First-principles data

Formula	Space group	System	Functional	Remark	Theoretical band gap [eV]	experiment
tetragonal ZnMgTe2	I-42d, No. 122	-	HISS	-	3.11	-
LaCuPt2Zn2	Cccm	-	hybrid DFT (HSE06)	-	0.00	-
monoclinic WHfS2Se2	C2/m, No. 12	-	hybrid DFT (HSE06)	-	0.00	-
orthorhombic InSc2LaN4	Pmmm, No. 47	-	HSEsol	-	0.79	-
BaPbO3	R3m	-	DFT (PBEsol)	-	0.00	-
orthorhombic Mo2Sn2CGe3	Pmm2, No. 25	-	DFT (PBEsol)	-	0.00	-
orthorhombic Pb2Cs2I2Cl3Br	Amm2, No. 38	+3.6% shear, axes [100] and [001]	SG4	-	1.61	-
SrSnO3	Imma	-	MS-B86bl	-	1.92	SrSnO3 (Pnma): band gap 4.0 eV (approximate value)
tetragonal Al4AsS3	I4/mmm, No. 139	-	HISS	-	0.00	-
trigonal AlGaAs2	P3m1, No. 156	+1.5% biaxial strain parallel to (0001), zero out-of-plane strain	DFT (PBEsol)	-	0.52	-
monoclinic SnTi2ZrS8	P2/m, No. 10	(001)-plane biaxial strain: +1.5%	HSE12s	-	0.63	-
W2MnCr3	Amm2	-	HSEsol	-	0.00	-
K2NaIrH6	Fm-3m	-	DSH	-	5.91	-
Ba2PdCu	R3m	-	hybrid DFT (HSE06)	-	0.00	-
rhombohedral Zn2Be3Se2Te3	R3m, No. 160	-	PBE0	-	2.71	-
orthorhombic barium indium oxide	Ima2, No. 46	uniaxial [100] strain of +1.2%	vdW-DF3-opt2	-	0.80	Ba2In2O5 (Ima2): optical gap 2.94 eV (at an unstated temperature, by diffuse reflectance spectroscopy, on a polycrystal)
L11 CuPt	-	9 GPa	TM	-	0.00	-
trigonal ZnHg2Be3S6	P3m1, No. 156	(0001)-plane biaxial strain: -1.2%	PBEsol+D3	doubtful: the gap is so narrow that the bands may be crossed or inverted	0.11	-
CsN3	R-3m	-	optB88-vdW	-	3.65	-
orthorhombic PdP2O6	Pmna, No. 53	uniaxial [100] strain of +1.5%	DFT (PBEsol)	-	1.85	-
monoclinic lead zirconate titanate 50/50	Cm, No. 8	-4.5% biaxial strain parallel to (010), zero out-of-plane strain	DFT (PBEsol)	-	2.21	-
ScGaN2	P-3m1	-	DFT (PBEsol)	-	0.45	-
ScNbP2	R-3m	-	hybrid DFT (HSE06)	-	0.00	-
orthorhombic copper dialuminide	Cmmm, No. 65	-	HSE12s	-	0.00	CuAl2 (CuAl2 type, I4/mcm): band gap 0 eV (a metal, no gap)
rhombohedral Mo4W2TaTi	R-3m, No. 166	-	r²SCAN+rVV10	-	0.00	-
trigonal VTi4HfN6	P3m1, No. 156	-	DFT (PBEsol)	-	0.00	-
Au4AgSn3	Pmm2	+1% uniaxial strain along [001]	rSCAN	-	0.00	-
KAgTiF6	P312	on the lattice of KAgZrF6	DFT (LDA)	-	2.66	-
MnFeCoSn	Pmmm	on the lattice of MnCoRuSn	hybrid DFT (HSE06)	-	0.00	-
monoclinic Zn3MgHg2S6	Cm, No. 8	-	N12	-	1.13	-
NS	P21/c	at 1.5 GPa	HSE06+D3	doubtful: a label or description may not fit the structure that was computed	3.14	-
rhombohedral HgMgLi2F6	R3, No. 146	uniaxial [0001] strain of +2%	GLLB-SC	-	5.84	-